DFT results

With MACE-MPA-0 (machine-learned potential), we obtain for NaLiV2Se3S (space group C2/m) (+3% biaxial strain in the (001) plane) a volume of 19 Å³ per atom.
With PET-OMAD-S (machine-learned potential), we obtain for WSb₂ (space group No. 140) a volume of 21 Å³ per atom.
Calculations on UNi4Al (space group F-43m) (+3% biaxial strain in the (001) plane) with DFT-r2SCAN yield a volume of 14 Å³ per atom.
Calculations on anorpiment (As₂S₃) (P = 2 GPa) with PBEsol+D3(BJ) yield a volume of 20 Å³ per atom. In the lab, As2S3 (P-1) at ambient pressure shows a volume of 24.42 Å³/atom (diffraction).
With MACE-MPA-0 (machine-learned potential), we obtain for Cr₂Pt₉Cu (space group No. 139) (ordered, space group I4/mmm, 67% unlike pairs) a volume of 15 Å³ per atom.
With DFT-PBEsol, we obtain for FeNi5 (space group P-62m) a volume of 11 Å³ per atom.
With SevenNet-0 (machine-learned potential), we obtain for Sn₂GePb (space group No. 187) (under biaxial strain of +1.6% in the (101̄0) plane) a volume of 35 Å³ per atom.
With DFT-PBEsol, we obtain for VPtGa (space group Cmcm) (-3% uniaxial strain along [010]) a volume of 14 Å³ per atom.
Calculations on C5H7N11O6 (space group P-1) (at 2 GPa) with HSE06+D3(BJ) (remark: doubtful: the cell isn't fully relaxed) yield a volume of 9 Å³ per atom. Experiment gives C5H7N11O6 (P-1) at ambient pressure a volume of 9.97 Å³/atom (150 K, diffraction).
With PET-OMAD-S (machine-learned potential), we obtain for PtCd8 (space group I4/mmm) a volume of 19 Å³ per atom.
With DFT-r2SCAN, we obtain for TiPt₂Si₆ (space group No. 164) a volume of 16 Å³ per atom.
Calculations on Rb₂SrF₂I₂ (space group No. 139) with SevenNet-0 (machine-learned potential) yield a volume of 34 Å³ per atom.
With MACE-MPA-0 (machine-learned potential), we obtain for MnNi₂Li (space group No. 225) a volume of 12 Å³ per atom.
With r2SCAN+D3(BJ), we obtain for VSn4Te10 (space group P-3m1) (-1% uniaxial strain along [11-20]) (remark: doubtful: it relaxed to a cell whose proportions differ from the given one's by over 8%) a volume of 31 Å³ per atom.
With DFT-PBEsol, we obtain for Cd₂Zn₃S₃Se₂ (space group No. 160) (uniaxial [0001] strain of +1.6%) a volume of 23 Å³ per atom.
Calculations on Ba₆NiAu (space group No. 163) with DFT-HSE06 yield a volume of 52 Å³ per atom.
Calculations on Y₂ScGaN₄ (space group No. 25) with DFT-r2SCAN yield a volume of 13 Å³ per atom.
Calculations on W4S3Se5 (space group Pm) (-0.8% biaxial strain in the (001) plane) with r2SCAN+D3(BJ) yield a volume of 19 Å³ per atom.
Calculations on Rb₃KMg₂Pb₂ (space group No. 6) with DFT-r2SCAN yield a volume of 43 Å³ per atom.
Calculations on RbKMg₂BiSb (space group No. 39) with DFT-PBEsol yield a volume of 33 Å³ per atom.
With MEAM (force field), we obtain for Mn3FeCo2Ni6 (space group Pmm2) (-2% biaxial strain in the (001) plane) a volume of 11 Å³ per atom.
Calculations on AgAlTe₂ (space group No. 38) with MACE-MPA-0 (machine-learned potential) yield a volume of 32 Å³ per atom. As measured, AgAlTe2 (I-42d) has a volume of 29.31 Å³/atom (diffraction).
Calculations on ordered In₀.₄Ga₀.₆N (space group No. 160) with GFN1-xTB (tight binding) yield a volume of 14 Å³ per atom.
With mBEEF, we obtain for CrB-type VB (space group Cmcm) a volume of 9 Å³ per atom. As measured, it has a volume of 9.16 Å³/atom (295 K, diffraction).